Computed values

* B2 BePd in Pm-3m: PBEsol density of states within about 0.2 eV of the Fermi energy 0.408 states/eV per atom, Hill-averaged shear modulus GH 72.32 GPa, Hill Young's modulus EH 192.9 GPa, elastic modulus C11 264.9 GPa, elastic modulus C12 158.1 GPa, elastic modulus C44 88.55 GPa
* Sn4Ni4ZrHf3 in P-43m, cubic: PBEsol aggregate compressional wave velocity VP 4.989 km s⁻¹, vt (polycrystal) 2.875 km s⁻¹, θD from the mean sound velocity 360.1 K
* Zn2STe in P-4m2, tetragonal: PBEsol density ρ 5.166 g/cm^3, average nearest-neighbour interatomic distance 2.426 Å, a 4.051 Å, c-axis length 5.688 Å, average of the 4 shortest interatomic distances from the Zn site 2.480 Å
* rutile-type silica, -2.4% uniaxial strain along [110]: PBEsol minimum optical phonon frequency ω_min at the Γ point (imaginary modes negative) 211.5 cm^-1, lattice thermal conductivity (κxx + κyy + κzz)/3 at room temperature 97.68 W/(m·K), basal-plane (⊥ c) lattice thermal conductivity at room temperature 82.17 W/(m·K), phonon thermal conductivity along the c-axis at room temperature 128.7 W/(m·K), average lattice thermal conductivity of the isotopically pure crystal at room temperature 100.1 W/(m·K); vs measured: unstrained SiO2 (P42/mnm): thermal conductivity 80 W/(m K) (single crystal, 295 K, time-domain thermoreflectance)
* rocksalt calcium selenide in Fm-3m, cubic, at 6 GPa: PBE average volume per atom 23.9 Å³ per atom
* SnNi2Ag in Fm-3m, cubic: r2SCAN density ρ 9.938 g/cm^3, average nearest-neighbour interatomic distance 2.653 Å, a 6.126 Å, average of the 8 shortest interatomic distances from the Ag site 2.653 Å
* wurtzite zinc sulphide, -1% uniaxial strain along [0001]: Stillinger-Weber (force field) strain energy 0.399 meV atom⁻¹, axial stress under uniaxial loading (tensile positive) -0.665 GPa
* AlP2 in P6/mmm: PBEsol density of states within about 0.2 eV of the Fermi energy 0.401 states/eV per atom, mean carrier speed at the Fermi energy 12.50 10⁵ m/s, directionally averaged bare plasma frequency 11.41 eV, Drude ħω_p (ab-plane component) 12.23 eV, Drude plasma energy ħω_p along the c axis 9.561 eV, orientation-averaged ρλ product 5.162 10⁻¹⁶ Ω m²